DFT results

## P-3m1 SrZn2P2(0001) grown on Fd-3m Ge(111)
r2SCAN+rVV10 results
work of separation (WoS): 1.37 J m⁻²
minimum distance across the interface d_min: 2.48 Å
interface dipole potential step ΔV: -0.286 eV

## P312 SrGeTeO6(0001) grown on P63/mmc MoSe2(0001)
r2SCAN+rVV10 results
work of separation (WoS): 0.311 J m⁻²
minimum distance across the interface d_min: 3.13 Å
interface dipole potential step ΔV: -0.452 eV

## R-3c RhF3(10-14) grown on R-3m LaSb5O12(10-14)
r2SCAN+rVV10 results
work of separation (WoS): 1.61 J m⁻²
minimum distance across the interface d_min: 1.98 Å
interface dipole potential step ΔV: 1.62 eV

## R-3m KDyS2(10-14) on Fd-3m ZnGa2O4(100)
r2SCAN+rVV10 with HSE06 band edges results
remark: 4f levels left out
valence band offset E_v(KDyS2) − E_v(ZnGa2O4): 1.63 eV
conduction band offset E_c(KDyS2) − E_c(ZnGa2O4): 0.368 eV

## P63/mmc GaSe(0001) on Fm-3m Cs2PtCl6(111)
r2SCAN+rVV10 results
work of separation (WoS): 0.248 J m⁻²
minimum distance across the interface d_min: 3.73 Å
interface dipole potential step ΔV: 0.116 eV

## monolayer PbI2 on a ZrN(100) electrode
r2SCAN+rVV10 results
remark: the sheet didn't stay whole
work of adhesion W_adh for rigid separation: 1.79 J m⁻²
vertical separation d_z at the interface: 2.98 Å
contact work function: 2.23 eV
sheet-induced vacuum level shift: 2.87 eV

## film of P-62m SrAs(10-10) on Pm-3m BaSnO3(100)
r2SCAN+rVV10 with HSE06 band edges results
valence band offset E_v(SrAs) − E_v(BaSnO3): 2.65 eV
conduction band offset E_c(SrAs) − E_c(BaSnO3): 0.637 eV

## Pnma Co2Si(001) grown on Fm-3m Cu(100), coincidence cell 2
r2SCAN+rVV10 results
work of separation (WoS): 3.28 J m⁻²
minimum distance across the interface d_min: 2.22 Å
work function difference (Co2Si minus Cu): 0.133 eV

## film of F-43m NbFeSb(110) on I-42d CuGaS2(110)
r2SCAN+rVV10 with HSE06 band edges results
valence band offset E_v(NbFeSb) − E_v(CuGaS2): 0.198 eV
conduction band offset E_c(NbFeSb) − E_c(CuGaS2): -0.729 eV

## Mn3Co4Al in I4/mmm
DFT-r2SCAN results
volumetric mass density: 7.80 g/cm^3
decomposition energy (negative if stable): 44 meV/atom
cohesive energy E_c: 4.24 eV per atom
electronic density of states at the Fermi level N(E_F): 0.51 per eV per atom

## Pmmn Ag3Sn(100)/F-43m InSb(110) interface
r2SCAN+rVV10 with HSE06 band edges results
remark: this method failed a lab check: a barrier's change between two metals on one substrate
Φ_Bn: -0.167 eV
Φ_Bp: 0.256 eV

## In0.0625Al0.25Ga0.6875As/In0.0625Al0.25Ga0.6875As0.9375Sb0.0625 on GaAs(001)
HSE06 + spin-orbit coupling results
conduction band offset E_c(In0.0625Al0.25Ga0.6875As0.9375Sb0.0625) − E_c(In0.0625Al0.25Ga0.6875As): -0.0156 eV
valence band offset E_v(In0.0625Al0.25Ga0.6875As) − E_v(In0.0625Al0.25Ga0.6875As0.9375Sb0.0625): -0.114 eV
theoretical band gap E_g of In0.0625Al0.25Ga0.6875As: 1.55 eV
theoretical band gap E_g of In0.0625Al0.25Ga0.6875As0.9375Sb0.0625: 1.42 eV

## bilayer of MnSe2
r2SCAN+rVV10 results
normal interface stiffness (K_nn): 49.1 GPa/nm
shear stiffness K_s: 15.0 GPa/nm
interlayer gap between outermost atomic planes: 3.11 Å

## film of Pa-3 PtAs2(100) on Fm-3m LiF(100), coincidence cell 2
r2SCAN+rVV10 with HSE06 band edges results
valence band offset E_v(PtAs2) − E_v(LiF): 4.12 eV

## Immm Nb3B4(001) grown on P63/mmc Ru(0001)
r2SCAN+rVV10 results
work of separation (WoS): 4.84 J m⁻²
minimum distance across the interface d_min: 2.45 Å
work function difference (Nb3B4 minus Ru): -1.13 eV

## Im-3m Ta(110) grown on I41/a BaAu2O4(112)
r2SCAN+rVV10 results
remark: this method failed a lab check: work of separation
work of separation (WoS): 7.10 J m⁻²

## Tc2MoHf in No. 225
DFT-r2SCAN results
formation enthalpy: -0.32 eV per atom

## film of I222 Ag2BaSnSe4(001) on P63mc CdSe(11-20)
r2SCAN+rVV10 with HSE06 band edges results
valence band offset E_v(Ag2BaSnSe4) − E_v(CdSe): 1.20 eV
conduction band offset E_c(Ag2BaSnSe4) − E_c(CdSe): 0.610 eV

## C2/m SrBi2O4(100) on Fdd2 Au2O3(010)
r2SCAN+rVV10 results
work of separation (WoS): 1.15 J m⁻²
minimum distance across the interface d_min: 2.01 Å
interface dipole potential step ΔV: -2.78 eV

## GaAs/In0.125Ga0.875As0.3125P0.6875, pseudomorphic on GaAs(001)
HSE06 + spin-orbit coupling results
conduction band offset E_c(In0.125Ga0.875As0.3125P0.6875) − E_c(GaAs): 0.245 eV
valence band offset E_v(GaAs) − E_v(In0.125Ga0.875As0.3125P0.6875): 0.218 eV
theoretical band gap E_g of GaAs: 1.30 eV
theoretical band gap E_g of In0.125Ga0.875As0.3125P0.6875: 1.77 eV

## R-3 Mo3Te4(11-20)/P-4m2 AlInP2(100) [zincblende (110)] interface
r2SCAN+rVV10 with HSE06 band edges results
remark: this method failed a lab check: a barrier's change between two metals on one substrate
Φ_Bn: 1.11 eV
Φ_Bp: 1.07 eV

## GaMgLa in No. 189
DFT-r2SCAN results
volume: 25.6 A^3/atom
expt.: volume 25.56 Å³/atom (diffraction)

## I4/mmm TiAl3(112) grown on Pca21 HfO2(210)
r2SCAN+rVV10 results
minimum distance across the interface d_min: 1.93 Å
interface dipole potential step ΔV: 0.490 eV

## Si0.09375Ge0.90625/ZnSe, pseudomorphic on Ge(110)
HSE06 + spin-orbit coupling results
valence band offset E_v(Si0.09375Ge0.90625) − E_v(ZnSe): 1.53 eV
theoretical band gap E_g of Si0.09375Ge0.90625: 0.749 eV
theoretical band gap E_g of ZnSe: 2.32 eV

## film of Fm-3m NaF(100) on Fm-3m CaO(100)
r2SCAN+rVV10 with HSE06 band edges results
valence band offset E_v(NaF) − E_v(CaO): -3.53 eV
conduction band offset E_c(NaF) − E_c(CaO): -0.00542 eV

## Fm-3m Ir(100) grown on I4/mmm Y2BiO2(001)
r2SCAN+rVV10 results
work of separation (WoS): 4.16 J m⁻²
minimum distance across the interface d_min: 3.17 Å
work function difference (Ir minus Y2BiO2): 1.65 eV

## Fm-3m NdTe(100) on R-3m NaTmS2(10-14)
r2SCAN+rVV10 results
remark: this method failed a lab check: work of separation
work of separation (WoS): 0.379 J m⁻²

## Ag(111)–Sr-ended SrHfO3(010) (orthorhombic perovskite structure) interface
r2SCAN+rVV10 results
remark: this method failed a lab check: a work of adhesion's change between two substrates
interfacial cleavage energy: 0.710 J m⁻²
work of adhesion (lesser of the work of separation and twice the metal surface energy): 0.714 J m⁻²
contact angle (CA): 115 deg

## monolayer MoTe2 on a Re(10-10) electrode
r2SCAN+rVV10 results
work of adhesion W_adh for rigid separation: 1.60 J m⁻²
vertical separation d_z at the interface: 2.33 Å
contact work function: 4.81 eV
sheet-induced vacuum level shift: -0.466 eV

## I41/amd Sn(110) on Pm-3m LaZn(110), fit 2
r2SCAN+rVV10 results
work of separation (WoS): 1.86 J m⁻²
minimum distance across the interface d_min: 2.70 Å
work function difference (Sn minus LaZn): 1.45 eV

## Fd-3m LaMg2(111) grown on P-31m Ta2N(0001)
r2SCAN+rVV10 results
work of separation (WoS): 2.83 J m⁻²
minimum distance across the interface d_min: 2.11 Å
work function difference (LaMg2 minus Ta2N): -0.967 eV

## Fm-3m TiN(100)/Pmn21 Cu2ZnSiS4(010) interface
r2SCAN+rVV10 with HSE06 band edges results
remark: this method failed a lab check: a barrier's change between two metals on one substrate
Φ_Bn: 0.503 eV
Φ_Bp: 2.20 eV